Calculated properties

r2SCAN+rVV10 run on ThNH (F-43m), (110) surface finished: valence band maximum below the vacuum level = 3.7 eV
r2SCAN run on erbium aluminum boride (ErAlB4) (Cmmm), H_i center (remark: 4f moments left out) finished: binding energy of a single interstitial H atom = -1.37 eV, effective volume of one added hydrogen atom = 2.7 Å³, change in total magnetization of the cell upon insertion of one H atom = 0.00 μ_B
r2SCAN run on Ca26PoS27 (I4/mmm) finished: D_calc = 2.78 g/cm³, cohesive energy of the solid = 4.85 eV per atom
vdW-DF3-opt2 run on InAsO3 (R-3) finished: formation enthalpy = -1.2 eV per atom
r2SCAN run on scandium iridium boride (ScIr3B4) (P63/m) finished: formation enthalpy = -0.6 eV per atom
r2SCAN+U run on barium nickel cobalt oxide (Ba2NiCoO6) (C2/m) finished: net spin moment = 0.0 μB per atom
Our DFT code (PBEsol) run on Si supercell with 1 additional As, 3 additional Si and a net charge of +2 (structure no. 170059) finished: net change in energy since the start = -0.27 eV
r2SCAN run on Ba2ZrTiO6 (Fm-3m) finished: formation enthalpy = -3.5 eV per atom
r2SCAN+rVV10 run on Cs2Cu(SH)S (C2/m) finished: formation enthalpy = -0.9 eV per atom
r2SCAN+rVV10 run on Pd5AgTe2 (I4/mmm) finished: formation enthalpy = -0.2 eV per atom
HSE06 run on α-CsPbBr3 finished: calculated band gap = 2.1 eV
r2SCAN run on rubidium cadmium oxide (Rb2CdO2) (Pbcn) finished: cell volume per atom = 21 Å3/atom
PBE run on 1T-CoS2, (0001) surface, treated as non-magnetic finished: electron work function = 6.0 eV
r2SCAN run on ErAcAl4 (P6/mmm) finished: D_calc = 5.92 g/cm³, energy relative to competing phases = 49 meV per atom, D(E_F) = 0.54 per eV per atom
VASP (PBEsol with hybrid band edges) run on Zn-doped GaAs (10^19.35 cm⁻³) grown at 900 °C with an anion share of 0.55 finished: log10 hole carrier concentration (cm-3) = 19.35, base-10 logarithm of the compensating charge per cubic centimeter = 16.38, thermodynamic supersaturation = -0.379 eV
r2SCAN run on LiLa2CCl2 (P-3m1), (10-12) surface finished: electron work function = 1.8 eV
HSE06 run on AcOCl (P4/nmm) finished: calculated direct band gap = 5.82 eV
r2SCAN run on magnesium nickel silicide (MgNiSi) (Pnma) finished: net spin moment = 0.0 μB per atom
r2SCAN+rVV10 run on lithium lead zinc oxide (Li2PbZnO4) (I-4), (114) surface (remark: may be polar) finished: E_surf = 1.4 J/m^2
r2SCAN+rVV10 run on Zr6CCl12 (R-3) finished: energy relative to competing phases = 45 meV per atom
HSE06 run on Tl2ZnSiO4 (R3) finished: calculated band gap = 3.4 eV
r2SCAN run on cesium iridium germanide (CsIrGe) (P63/mmc), (11-23) surface finished: E_surf = 0.5 J/m^2
r2SCAN+rVV10 run on beta-NiH, (111) surface, treated as non-magnetic finished: electron work function = 5.3 eV
HSE06 run on gallium aluminum oxide (Ga3AlO6) (R3) finished: calculated band gap = 5.3 eV [experiment: Al0.5Ga1.5O3 (alloy, monoclinic beta, C2/m): band gap 5.15 eV (film, XPS energy loss onset)]
r2SCAN run on Er2Ru2Sn (Cmmm) finished: D_calc = 9.87 g/cm³, energy relative to competing phases = 87 meV per atom, D(E_F) = 0.58 per eV per atom
r2SCAN run on cubic NiAs2 finished: formation enthalpy = -0.3 eV per atom
r2SCAN run on barium platinum phosphide (BaPtP) (P-6m2), (10-11) surface finished: E_surf = 0.7 J/m^2
HSE06 run on Sc4Sn3O12 (P-1) finished: calculated band gap = 4.8 eV
r2SCAN run on YZr2W3Re3 (P-3m1), (0001) surface finished: E_surf = 2.3 J/m^2
r2SCAN+rVV10 run on BaBePH (P3m1) finished: formation enthalpy = -0.8 eV per atom
PET-MAD corrected by r2SCAN+rVV10, by classical dynamics run on thallium copper scandium chloride (Tl2CuScCl6) (R3), element: Cu, temperature: 600, vacancies: 0 finished: log Cu tracer diffusivity (or upper bound) in the defect-free crystal at 600 K = -5.29 log₁₀ of cm²/s, base-10 logarithm of the copper ion conductivity (or its upper limit) in the pristine crystal at 600 K from molecular dynamics using a DFT-corrected interatomic potential = -1.20 S/cm, Arrhenius barrier E_act for Cu diffusion in the ideal crystal, by MD with a DFT-corrected force field = 0.27 eV
r2SCAN run on Ti2CBi2 (R-3m) finished: formation enthalpy = -0.5 eV per atom